Computed values

crystal	space group	case	expt.	theory	remark	result
orthorhombic MoSnS₄	Cmmm, No. 65	-	-	DFT (r2SCAN)	-	unit-cell parameter a 8.047 Å; b 8.129 Å; c 3.881 Å; crystal density 4.486 g/cm3; average distance from each atom to its closest neighbor 2.425 Å; shortest S–neighbor distance in the first coordination shell 2.378 Å
ordered InSe₀.₅S₀.₅	-	atomically thin sheet	-	DFT (PBE)	-	computed minimum direct band gap 1.597 eV
rhombohedral ordered ZnS₀.₂₅Se₀.₇₅	R3m, No. 160	-	-	HSEsol	-	computed E_gap 2.42 eV
α-Sn	Fd-3m	-	volume 34.19 Å³/atom (diffraction)	DFT (r2SCAN)	-	average volume per atom 35.3 Å³ per atom
monoclinic ordered Mg₀.₃₇₅Zn₀.₆₂₅O	Pm, No. 6	-	-	HSE06@PBE	-	computed E_gap 3.39 eV
tetragonal ordered Cd₀.₅Hg₀.₅Te	P4̄m2, No. 115	-	-	DFT (PBE)	-	min. optical phonon freq. at Γ (imag. as negative) 17.53 cm⁻¹
tetragonal CaSc₂Si₂	P4mm, No. 99	-	-	MS2	doubtful: it includes the strain energy of another functional's geometry	enthalpy of formation -0.26 eV atom⁻¹
rhombohedral Ti₃CN	R3̄, No. 148	keeping the Zr₃CN lattice	-	WC	-	DOS near E_F (about ±0.2 eV) 0.850 states/eV per atom